Simulation summary

With DFT (r2SCAN), we obtain for the neutral point defect V_Sc (site 2 of 2) in trigonal YScInN3 (space group P3m1, no. 156) (supercell of 36 atoms) (remark: doubtful: the moment doesn't fit the electron count, so bands are partly filled on this k-mesh) a calculated largest eigenvalue gap in the neighborhood of the Fermi level of 1.967 eV and a calculated energy gap between occupied and unoccupied states of 0.000 eV. In experiments on CoAl2O4 (Fd-3m), the band gap is 3.9 eV (powder, nanostructure, diffuse reflectance). Calculations on the point defect Ga_Co in cubic CoAl2O4 (space group Fd-3m, no. 227) (site fraction 1/8) with DFT (r2SCAN) (remark: doubtful: the moment doesn't fit the electron count, so bands are partly filled on this k-mesh) yield a calculated largest eigenvalue gap in the neighborhood of the Fermi level of 1.759 eV and a calculated energy gap between occupied and unoccupied states of 0.000 eV. Calculations on the point defect Fe_Zn in monoclinic ordered Mg0.5Cd0.25Zn0.25O (space group Pm, no. 6) (ε_biaxial = -1%, strain plane (001) in the ordered-cell basis, doping level 1/4) with DFT (r2SCAN) (remark: doubtful: the moment doesn't fit the electron count, so bands are partly filled on this k-mesh) yield a calculated largest eigenvalue gap in the neighborhood of the Fermi level of 1.392 eV and a calculated energy gap between occupied and unoccupied states of 0.000 eV. With r²SCAN+D3(BJ), we obtain for the point defect As_S (site 1 of 5) in trigonal Zn6S5Se (space group P3m1, no. 156) (20% As substitution) a calculated largest eigenvalue gap in the neighborhood of the Fermi level of 0.834 eV and a calculated energy gap between occupied and unoccupied states of 0.000 eV. Calculations on Ge3Si3N8 (space group R-3m) with DFT (PBE) yield a calculated largest eigenvalue gap in the neighborhood of the Fermi level of 1.655 eV and a calculated energy gap between occupied and unoccupied states of 1.655 eV. With RPBE, we obtain for the point defect Mg_Al (site 1 of 2) in rhombohedral Hg3Al2S6 (space group R3, no. 146) (site fraction 1/6) a calculated largest eigenvalue gap in the neighborhood of the Fermi level of 1.490 eV and a calculated energy gap between occupied and unoccupied states of 0.000 eV. Calculations on the point defect N_O (site 1 of 2) in monoclinic Y4AsO4Cl (space group P2/m, no. 10) (12.5% N substitution) with DFT (r2SCAN) (remark: doubtful) yield a calculated largest eigenvalue gap in the neighborhood of the Fermi level of 1.035 eV. With hybrid DFT (HSE06), we obtain for monoclinic GeSi2N4 (space group Pm, no. 6) a calculated largest eigenvalue gap in the neighborhood of the Fermi level of 4.938 eV and a calculated energy gap between occupied and unoccupied states of 4.938 eV.